First-principles data

compound & symmetry & system & functional & remark & result & lab value \\
\hline
W2SSe3 & P3m1 & -0.75% uniaxial strain along [1-100] & r²SCAN+rVV10 & - & volume per atom 19.9 Å3/atom & - \\
cubic Sn & Ia-3, cubic & +1% uniaxial strain along [001] & PET-MAD-S 1.6 (machine-learned potential) & - & volume per atom 32.4 Å3/atom & unstrained Sn (I41/amd): volume 27.06 Å³/atom (298 K, diffraction) \\
SnGe6Pb & P3m1 & +1.5% biaxial strain in the (0001) plane & LDA & - & volume per atom 26.1 Å3/atom & - \\
Ru4Ge3Si & R3 & +1% biaxial strain in the (0001) plane & PET-OMat-S+D3(BJ) (machine-learned potential) & - & strain energy 3.159 meV per atom; avg. in-plane stress (+ = tension) 3.622 GPa & - \\
Al3SbAs2 & P3m1 & - & PBEsol & - & formation enthalpy -0.29 eV atom⁻¹ & - \\
In2AlAsSb2 & P3m1 & +2% biaxial strain in the (0001) plane & r2SCAN & - & (0001) out-of-plane strain -1.170 % & - \\
Hg2Zn5S6Te & R3m & +1% biaxial strain in the (0001) plane & SevenNet-l3i5 (machine-learned potential) & - & volume per atom 23.7 Å3/atom & - \\
rhombohedral Mo1 W1 & R-3m, rhombohedral & - & PBE+rVV10L & doubtful: it includes the strain energy of another functional's geometry & formation enthalpy 0.40 eV atom⁻¹ & - \\
3C-SiC & F-43m, cubic & -3% uniaxial strain along [110] & PBE & - & static εr 10.3 & unstrained SiC (3C, F-43m): static permittivity 10 \\
tetragonal Hf2 N5 Nb2 Zr1 & I4mm, tetragonal & +1.6% biaxial strain in the (100) plane, other dimensions held & PBE & - & near-Fermi-level density of states (DOS, window half-width ≈ 0.2 eV) 0.370 states/eV per atom; avg. in-plane stress (+ = tension) 9.490 GPa & - \\
chalcopyrite MgSiN2 & I-42d & +1.6% uniaxial strain along [001] & PBEsol & - & strain energy 0.673 meV per atom; uniaxial stress (tension positive) 1.298 GPa & - \\
tetragonal Cu2 Ti1 Zr1 & P4mm, tetragonal & - & PBEsol & - & volume per atom 15.4 Å3/atom & - \\